[HSE06] Co₂KSe₂ (I4/mmm): computed energy band gap = 0.00 eV
[HSE06] Ta4VMn5 (P4/mmm), +2% biaxial strain in the (001) plane, other dimensions held: computed energy band gap = 0.00 eV
[HSE06] CdI2-type hafnium diselenide: computed energy band gap = 1.16 eV [experimental value: band gap 1.1 eV]
[BEEF-vdW] LiNbPt₂ (P4/mmm), +2% (001) biaxial strain, out-of-plane dimension fixed: computed energy band gap = 0.00 eV
[PBEsol] Ta4NbV3Fe4 (P2/m): computed energy band gap = 0.00 eV
[PBEsol+U] anatase titania, -2% isotropic strain within the (001) plane: computed energy band gap = 2.60 eV [experimental value: unstrained TiO2 (anatase, I41/amd): band gap 3.2 eV (bulk)]
[LDA] BCdMg₂N₃ (P6₃/mmc): computed energy band gap = 0.00 eV
[LDA] CuAu-I ordered In₀.₅Ga₀.₅As: computed energy band gap = 0.00 eV [experimental value: In0.5Ga0.5As (alloy, F-43m): band gap 0.75 eV]
[HSE06] FeO₆RuSr (P-31m) (remark: doubtful: the run may have ended in a false, metastable or unconverged electronic or spin state): computed energy band gap = 0.00 eV
[PBEsol] AgBiSr₂ (Pm-3m): computed energy band gap = 0.00 eV
[HSE06] Ti2FeIr2PdZnGa (I212121), +1.2% uniaxial strain along [100]: computed energy band gap = 0.00 eV
[GW (G0W0@HSE06)] BiK₄Na₂Sb (P-6m2): computed energy band gap = 0.91 eV